First-principles data

When Mo3WSe2Te6 (P3m1) (-0.75% uniaxial strain along [0001]) is calculated with rVV10, the elastic strain energy is 0.229 meV atom⁻¹ and the tension-positive uniaxial stress is -0.389 GPa.
We ran r2SCAN on β-LiAsSe2 and found that its volume per atom is 22.6 Å3/atom. Measurements on it find a volume of 21.74 Å³/atom (100 K, diffraction).
When Ga6As5Sb (Cm) is calculated with rSCAN (remark: doubtful: it includes the strain energy of another functional's geometry), the heat of formation is -0.40 eV/atom.
When Al2GaScN4 (P-42m) is calculated with GW (G₀W₀@PBE), the theoretical minimum direct energy gap is 4.602 eV.
When CoOsSb4 (P2/m) is calculated with LDA, the minimum first-shell distance around Sb is 2.492 Å and the longest center-to-vertex distance in the Sb coordination polyhedron is 2.899 Å.
We ran PBEsol on SbTaO4 (Cmmm) and found that its volume per atom is 13.4 Å3/atom. In experiments on SbTaO4 (Pnna), the volume is 13.37 Å³/atom (diffraction).
We ran rev-vdW-DF2 on GeTiCSn (R3m) and found that its theoretical band gap E_g is 0.00 eV.
We ran RPBE on Nb2LiNaO6 (R3) (+1.6% biaxial strain in the (11-20) plane) and found that its electron effective mass m* is 1.12 mₑ.
We ran PBE on Co5Gd (P6/mmm) (-4.5% uniaxial strain along [0001], other dimensions held) and found that its mean nearest-neighbour distance is 2.445 Å, its minimum first-shell distance around Co is 2.364 Å and its longest center-to-vertex distance in the Co coordination polyhedron is 2.465 Å.
When Nb2ZrHfO8 (C222) is calculated with HSE03, the theoretical band gap E_g is 0.00 eV.
When Zn2SSe (R3m) is calculated with HSE06@PBE, the theoretical minimum direct energy gap is 2.598 eV.
We ran PBE on ZrNb2O6 (Immm) and found that its volume per atom is 10.7 Å3/atom.
When GeSiSb2Cl2 (Pmm2) is calculated with r2SCAN+rVV10 (remark: doubtful), the density of electronic states g(E) within roughly 0.2 eV on either side of the Fermi level is 0.356 states/eV per atom.
We ran PBEsol on Al5ScN6 (P3m1) and found that its heat of formation is -1.48 eV/atom.
When HfMoN2 (P-3m1) is calculated with MACE-MPA-0 (machine-learned potential), the Hill shear modulus is 115.9 GPa, the Hill-averaged Young's modulus is 302.8 GPa, the C11 is 364.2 GPa, the C12 is 153.8 GPa, the C13 is 211.2 GPa and the C33 is 526.2 GPa.
We ran PBE+U on VTiO4 (P-42_1m) and found that its maximum local spin moment is 0.998 μ_B.
When SiGeO4 (P21/c) (+1.5% biaxial strain in the (001) plane) is calculated with mBJ, the hole effective mass m_h* harmonically averaged over directions is 1.562 mₑ.
When marcasite-type FeSe2 (Pnnm) (+2% biaxial strain in the (010) plane) is calculated with r2SCAN, the lowest q = 0 optical phonon frequency ν_opt (minus sign if imaginary) is 149.4 cm^-1.
We ran PET-MAD-S 1.6 (machine-learned potential) on Sn2Sb2Te5 (P-1) (P-1 order with 50% unlike pairs) and found that its compression modulus is 24 GPa.
We ran PBE+U on Fe2LiIO6 (P-31m) and found that its maximum local spin moment is 4.240 μ_B.
When In2BAsSb2 (Pm) is calculated with PBE, the volume per atom is 27.6 Å3/atom.
We ran GFN1-xTB (tight binding) on HfTi3C3N (R3m) (-0.5% biaxial strain in the (0001) plane) and found that its elastic strain energy is 0.535 meV atom⁻¹ and its average in-plane normal stress (+ tensile, − compressive) is -2.311 GPa.
We ran LDA on NiCuAl2 (Cmmm) and found that its density of electronic states g(E) within roughly 0.4 eV on either side of the Fermi level is 0.321 states/eV per atom.
We ran LAK on Hg3Pb2MgS6 (P4/mmm) (remark: doubtful: it includes the strain energy of another functional's geometry) and found that its heat of formation is -0.40 eV/atom.
When PtGe (R-3m) (on the lattice of SnGe) is calculated with LDA, the mean nearest-neighbour distance is 2.392 Å and the mean Pt-site bond distance (CN = 4) is 2.553 Å.
We ran PBEsol on InPd2Sb (Pmma) (+1% biaxial strain in the (010) plane) and found that its density of electronic states g(E) within roughly 0.2 eV on either side of the Fermi level is 0.480 states/eV per atom.
We ran PBE+D3 on Ag2IBr (Imm2) and found that its heat of formation is -0.45 eV/atom.
We ran PBE on Ni8FePt7 (Fmmm) (on the lattice of Mn7FeNi8) and found that its net magnetization is 0.49 μB per atom.
When Zr3NbO8 (I4/mmm) is calculated with optB88-vdW (remark: doubtful), the density of electronic states g(E) within roughly 0.4 eV on either side of the Fermi level is 0.339 states/eV per atom.
When a two-dimensional structure of GaIn2Se3 (+1% uniaxial strain along a shortest lattice vector) is calculated with PBEsol, the ionization potential is 5.83 eV.
We ran PBEsol on ZnCdMg2S4 (R-3m) and found that its volumetric mass density is 4.175 g/cm^3, its mean nearest-neighbour distance is 2.582 Å, its a-axis length is 3.681 Å, its unit cell dimension c is 36.07 Å and its mean S-site bond distance (CN = 6) is 2.604 Å.
When ZrSiO4 (Cmmm) is calculated with PBE, the theoretical band gap E_g is 1.42 eV. When ZrSiO4 (phase not stated) is measured, the band gap is 6.5 eV (approximate).